DFT results

According to PET-MAD-S 1.6+D3(BJ) (machine-learned potential), Sb2Se2Te (#160) (biaxial ε_∥ = +1%, (0001) plane) has a strain energy of 1.280 meV per atom and an avg. in-plane stress (+ = tension) of 0.704 GPa.
At the rigid-ion Morse (force field) level, TiO2-II (Pbcn) shows a Voigt–Reuss–Hill shear modulus of 111.8 GPa, a VRH-averaged elastic modulus E of 287.0 GPa, a VRH Poisson's ratio of 0.284, a longitudinal wave velocity of the polycrystalline aggregate of 9.340 km s⁻¹, a v_t (polycrystal) of 5.130 km s⁻¹ and a Debye temperature (elastic) of 779.8 K. In experiments on TiO2 (phase not stated), the shear modulus is 113.54 GPa (single crystal, 298 K) and the Debye temperature is 760 K (calorimetric, low-temperature limit). In experiments on TiO2 (rutile, P42/mnm), the Poisson's ratio is 0.28, the longitudinal speed of sound is 9.253 km/s (single crystal, 298 K, Hill average from single-crystal constants, ultrasonic pulse) and the transverse speed of sound is 5.137 km/s (single crystal, 298 K, Hill average from single-crystal constants, ultrasonic pulse). In experiments on TiO2 (tetragonal), the Young's modulus is 280 GPa.
According to r2SCAN, ZnIn2GeO6 (P-6m2) (remark: doubtful: it includes the strain energy of another functional's geometry) has a formation enthalpy of -1.66 eV atom⁻¹.
According to PBE, Ag2Cu3InSn2 (#6) (biaxial ε_∥ = +1%, (100) plane) has an atomic volume of 18.8 A^3/atom.
According to PBEsol, a freestanding sheet of HfSeTe (strained +1% along both in-plane axes) has a near-Fermi-level density of states (DOS, window half-width ≈ 0.2 eV) of 0.207 states/eV per atom, a strain energy of 1.023 meV per atom and an average in-plane stress (tensile positive) of 0.592 N/m.
According to PBEsol, TiNbO4 (#65) has a unit cell dimension a of 6.623 Å, a lattice parameter b of 6.761 Å, a c of 2.953 Å, a volumetric mass density of 5.143 g cm⁻³ and a nearest-neighbor distance averaged over all atoms of 1.981 Å.
At the PBEsol level, indium phosphide shows an atomic volume of 25.3 A^3/atom. When it is measured, the volume is 25.03 Å³/atom (diffraction).
According to PBE+D3(BJ), Mo4S3Se5 (#6) has an atomic volume of 18.9 A^3/atom.